Calculated properties

Formula & Symmetry & Case & Method & Result & measured \\
\hline
LiCdAs & P6$_{3}$mc, no. 186 & - & PET-MAD-S 1.6 (machine-learned potential) & bulk modulus K 47 GPa & - \\
CdAl$_{3}$N & Pm-3m, no. 221 & - & TM & ΔE$_{f}$ 0.12 eV atom⁻¹ & - \\
Al3InP3Sb & Pmm2 & - & HSE06 & ΔE$_{f}$ -0.49 eV atom⁻¹ & - \\
Mg$_{4}$ZnHgO$_{6}$ & C2/m, no. 12 & - & PBEsol & bulk modulus K 153 GPa & - \\
Ba$_{2}$Bi$_{2}$O$_{2}$S$_{3}$ & C2/m, no. 12 & - & r²SCAN & lowest ω$_{opt}$(Γ) (< 0 if imaginary) 37.79 cm^-1; one-third of the trace of the high-frequency dielectric tensor 6.802; direction-averaged n(0) 2.608 & - \\
PdIn & Pm-3m & +2.25% uniaxial strain along [111] & PBEsol & volume per atom 17.3 Å³ per atom & - \\
EuLaZn$_{3}$In & P3m1, no. 156 & - & HSE06 & single-crystal elastic constant C13 24.64 GPa; single-crystal elastic constant C33 50.22 GPa; single-crystal elastic constant C44 17.15 GPa; maximum local spin moment 7.044 μB; Voigt-Reuss-Hill Poisson ratio ν$_{VRH}$ 0.261; longitudinal wave velocity of the polycrystalline aggregate 3.342 km/s & - \\
C40 chromium disilicide & P6$_{2}$22, no. 180 & - & MACE-MPA-0 (machine-learned potential) & volume per atom 11.9 Å³ per atom & volume = 12.02 Å³/atom (diffraction) \\
PbZn3O4 & P-4m2 & - & MACE-MPA-0 (machine-learned potential) & volume per atom 14.5 Å³ per atom & - \\
Ti$_{2}$RuZn & P4/mmm, no. 123 & uniaxial [001] strain of +2% & HSE06 & calculated E$_{g}$ 0.00 eV & - \\
cubic barium fluoride & Fm-3m, no. 225 & initial structure: fluorite & PBEsol & bulk modulus K 63 GPa & bulk modulus = 58.4 GPa (298 K, adiabatic, from single-crystal elastic constants, ultrasonic) \\
NiGe (nickel germanide) & P2$_{1}$3, no. 198 & - & PBEsol & average DOS within approximately ±0.2 eV of the Fermi level 0.412 states/eV per atom & - \\